Within r²SCAN+D4, CuSiSe₂Br in Pmn2₁ is found to have a holes' least distance to the next band, among the states near their edge of 0.81 eV, a hole mass in the lightest direction of 0.23 mₑ, a holes' distance to the next band at their edge of 0.91 eV, a ratio of the heaviest to the lightest hole mass within the layers of 4.4 and a hole mass in the lightest direction within the layers of 0.23 mₑ.

ordered GaSe₀.₅S₀.₅ in Pnma was studied in r²SCAN+D4, where its holes' least distance to the next band, among the states near their edge equals 0.99 eV, its hole mass in the lightest direction equals 0.19 mₑ, its hole mass in the heaviest direction equals 2.28 mₑ, its holes' distance to the next band at their edge equals 1.22 eV and its mean electron mass within the layers equals 0.39 mₑ.

HgSb₂S₄ in C2/m was studied in r²SCAN+D4, where its holes' least distance to the next band, among the states near their edge equals 0.26 eV, its hole mass in the lightest direction equals 0.34 mₑ, its hole mass in the heaviest direction equals 2.73 mₑ, its holes' distance to the next band at their edge equals 0.44 eV, its ratio of the heaviest to the lightest electron mass within the layers equals 1.9 and its electron mass in the lightest direction within the layers equals 0.43 mₑ.

double perovskite CrCa₂SbO₆ was studied in r²SCAN+U, where its holes' least distance to the next band, among the states near their edge equals 0.00 eV, its hole mass in the lightest direction equals 2.45 mₑ, its hole mass in the heaviest direction equals 2.93 mₑ, its holes' distance to the next band at their edge equals 0.00 eV, its distance from the electrons' edge to the other spin's equals 0.49 eV and its distance from the holes' edge to the other spin's equals 1.30 eV.

GeI₂ in P6₃/mmc was studied in r²SCAN+D4, where its holes' least distance to the next band, among the states near their edge equals 0.00 eV, its hole mass in the lightest direction equals 0.88 mₑ, its hole mass in the heaviest direction equals 1.90 mₑ, its holes' distance to the next band at their edge equals 0.36 eV and its mean electron mass within the layers equals 0.57 mₑ.

Within r²SCAN+D4, 1T-Sc₂CCl₂ is found to have a holes' least distance to the next band, among the states near their edge of 0.00 eV, a hole mass in the lightest direction of 1.30 mₑ, a holes' distance to the next band at their edge of 0.00 eV and a mean electron mass within the layers of 0.45 mₑ.

2H-MoS₂ in P6₃/mmc was studied in r²SCAN+D4, where its holes' least distance to the next band, among the states near their edge equals 0.52 eV, its hole mass in the lightest direction equals 0.72 mₑ, its hole mass in the heaviest direction equals 0.88 mₑ, its holes' distance to the next band at their edge equals 1.09 eV and its mean hole mass within the layers equals 0.72 mₑ. Measurements on it find a hole mass of 0.8 m_e (2H, in the basal plane, 20 K, ARPES).

ordered BiI₀.₅Br₀.₅ in C2/m was studied in r²SCAN+D4, where its holes' least distance to the next band, among the states near their edge equals 0.28 eV, its hole mass in the lightest direction equals 0.47 mₑ, its hole mass in the heaviest direction equals 1.98 mₑ, its holes' distance to the next band at their edge equals 0.39 eV and its greatest mass of either carrier in any direction equals 4.71 mₑ.

Within r²SCAN+D4, Lu2CI2 in R-3m is found to have a holes' least distance to the next band, among the states near their edge of 0.00 eV, a hole mass in the lightest direction of 0.43 mₑ, a hole mass in the heaviest direction of 4.96 mₑ, a holes' distance to the next band at their edge of 0.00 eV and a mean electron mass within the layers of 0.33 mₑ.

ordered Hg₂AsI₀.₅Cl₀.₅ in Pmma was studied in r²SCAN+D4, where its holes' least distance to the next band, among the states near their edge equals 0.00 eV, its hole mass in the lightest direction equals 0.16 mₑ, its hole mass in the heaviest direction equals 3.12 mₑ, its holes' distance to the next band at their edge equals 0.10 eV and its mean mass of the heavier carrier equals 0.44 mₑ.

Ge₂Te₃I₄ in C2/m was studied in r²SCAN+D4, where its holes' least distance to the next band, among the states near their edge equals 0.08 eV, its hole mass in the lightest direction equals 0.58 mₑ, its hole mass in the heaviest direction equals 2.75 mₑ and its holes' distance to the next band at their edge equals 0.43 eV.

BiBr₃ in Cmcm was studied in r²SCAN+D4, where its holes' least distance to the next band, among the states near their edge equals 0.04 eV, its hole mass in the lightest direction equals 0.77 mₑ, its hole mass in the heaviest direction equals 4.37 mₑ, its holes' distance to the next band at their edge equals 0.15 eV and its mean electron mass within the layers equals 0.34 mₑ.